{"formula": "orthorhombic cesium phosphide Cs₂P₃", "sg": "Fmmm, no. 69", "case": "Sr_{Cs} (10-fold site), 25% Sr", "xc": "PBEsol", "lattice constant a [angstrom]": 8.793, "lattice constant b [angstrom]": 9.429, "unit-cell parameter c [angstrom]": 15.48, "average nearest-neighbor distance at the 10-coordinate dopant site [angstrom]": 3.370, "change in cell volume per atom [%]": -7.344}
{"formula": "α-SrSi₂", "xc": "PBEsol", "lattice constant a [angstrom]": 6.498, "experimental value": "a = 6.535 Å (polycrystal, 295 K, powder XRD with NIST Si standard)"}
{"formula": "Si4GeC3", "sg": "P-43m", "case": "Al substituting for Si, 6.25% Al", "xc": "PBE", "lattice constant a [angstrom]": 4.695, "average nearest-neighbor distance at the 4-coordinate dopant site [angstrom]": 2.142, "change in cell volume per atom [%]": 0.602}
{"formula": "monoclinic Ga₂AlNAs₂", "sg": "Pm, no. 6", "case": "Mg_{Al} (next to 4 As), 1 in 4", "xc": "PBE", "lattice constant a [angstrom]": 6.554, "lattice constant b [angstrom]": 3.719, "unit-cell parameter c [angstrom]": 9.310, "average nearest-neighbor distance at the 4-coordinate dopant site [angstrom]": 2.479, "change in cell volume per atom [%]": 0.584}
{"formula": "NiFe", "sg": "R-3m", "xc": "PBE", "lattice constant a [angstrom]": 2.519, "unit-cell parameter c [angstrom]": 12.39, "density [g/cm3]": 8.384, "nearest-neighbor distance averaged over all atoms [angstrom]": 2.519, "smallest interatomic separation [angstrom]": 2.519, "experimental value": "NiFe (tetrataenite, P4/mmm): density = 8.275 g/cm³ (calculated from cell)"}
{"formula": "trigonal ordered ZrS₁.₅Te₀.₅", "sg": "P3m1, no. 156", "case": "I_{S} (site 1 of 3), under +3% of biaxial strain in the (0001) plane (on the ordered crystal's own axes), 1 in 12", "xc": "PBE+D3(BJ)", "lattice constant a [angstrom]": 3.702, "unit-cell parameter c [angstrom]": 12.62, "average nearest-neighbor distance at the 3-coordinate dopant site [angstrom]": 3.039, "change in cell volume per atom [%]": 4.208}
{"formula": "LaGd3O6", "sg": "Pm", "case": "P substituting for O (site 1 of 6), 1 in 18", "xc": "PBE", "lattice constant a [angstrom]": 6.218, "lattice constant b [angstrom]": 3.789, "unit-cell parameter c [angstrom]": 6.710, "average nearest-neighbor distance at the 12-coordinate dopant site [angstrom]": 3.011, "change in cell volume per atom [%]": 5.273}
{"formula": "monoclinic ordered Sn₀.₁₂₅Si₀.₈₇₅", "sg": "Cm, no. 8", "case": "Ga_{Si} (site 1 of 7), 14.3% Ga", "xc": "PBEsol", "lattice constant a [angstrom]": 13.24, "lattice constant b [angstrom]": 3.860, "unit-cell parameter c [angstrom]": 6.989}
{"formula": "HfNbCN", "sg": "R3m", "xc": "PBE", "lattice constant a [angstrom]": 3.194, "unit-cell parameter c [angstrom]": 15.74, "density [g/cm3]": 10.66, "nearest-neighbor distance averaged over all atoms [angstrom]": 2.247, "smallest interatomic separation [angstrom]": 2.224}
{"formula": "trigonal TaWS₂Se₂", "sg": "P3m1, no. 156", "case": "P_{S} (next to 3 Ta), 1 in 8", "xc": "PBE+D3(BJ)", "lattice constant a [angstrom]": 3.292, "unit-cell parameter c [angstrom]": 12.34, "average nearest-neighbor distance at the 3-coordinate dopant site [angstrom]": 2.439, "change in cell volume per atom [%]": -0.028}
{"formula": "B1 PbS", "xc": "PBEsol", "lattice constant a [angstrom]": 5.900, "density [g/cm3]": 7.737, "nearest-neighbor distance averaged over all atoms [angstrom]": 2.950, "mean bond length at the Pb site for 6-fold coordination [angstrom]": 2.950, "experimental value": "a = 5.936 Å (cubic, 299 K), density = 7.5 g/cm³ (300 K)"}
{"formula": "orthorhombic ordered In₀.₇₅Ga₀.₂₅P", "sg": "Amm2, no. 38", "case": "Se_{P} (next to 2 Ga and 2 In), 6.25% Se", "xc": "r2SCAN", "lattice constant a [angstrom]": 4.134, "lattice constant b [angstrom]": 8.222, "unit-cell parameter c [angstrom]": 11.66, "average nearest-neighbor distance at the 4-coordinate dopant site [angstrom]": 2.687, "change in cell volume per atom [%]": 1.799}